Calculated properties

| Crystal | Space group | System | Functional | Average volume per atom [Å³/atom] | lab value |
|---|---|---|---|---|---|
| TiVIr6 | P-6m2 | under 5 GPa pressure | DFT-PBEsol | 14 | - |
| Pb2Ca2SbBiSe | I4mm | - | PET-MAD-S 1.6 (machine-learned potential) | 34 | - |
| Y3Sc3Al2N8 | R3m | +1.5% uniaxial strain along [1-100] | DFT (r2SCAN) | 12 | - |
| Au2NiSn | R3m | - | HSE12+SOC | 18 | - |
| HfZr2O | C2 | under 9 GPa pressure | CHGNet 0.3.0 (machine-learned potential) | 17 | - |
| HfNb3N2 | P4mm | - | PET-OMat-S (machine-learned potential) | 14 | - |
| Ag2CdBr2I2 | P1 | - | GFN1-xTB (tight binding) | 35 | - |
| AgCu2Bi4 | R-3m | - | MACE-MPA-0 (machine-learned potential) | 25 | - |
| Cd3SeTe2 | C222 | - | PET-OMAD-S (machine-learned potential) | 29 | - |
| Co7Ag | Fm-3m | - | hybrid DFT (HSE06) | 13 | - |
| Co2Ni3Al4 | Pmmm | - | PET-OMat-S (machine-learned potential) | 14 | - |
| C7H7NO2S4 | P21/c | under 1 GPa pressure | rVV10 | 11 | C7H7NO2S4 (P21/c) at ambient pressure: volume 11.97 Å³/atom (100 K, diffraction) |
| MnCrF6 | R-3 | - | DFT (r2SCAN) | 12 | - |
| Hf6CoSe2 | P-62m | - | hybrid DFT (HSE06) | 19 | - |
| monoclinic niobium ditelluride | C2/m | under biaxial strain of -1% in the (100) plane | PET-OMat-S (machine-learned potential) | 27 | unstrained NbTe2 (C2/m): volume 26.20 Å³/atom (diffraction) |
| Al2W3Ni | C2 | under 8 GPa pressure | SevenNet-l3i5 (machine-learned potential) | 15 | - |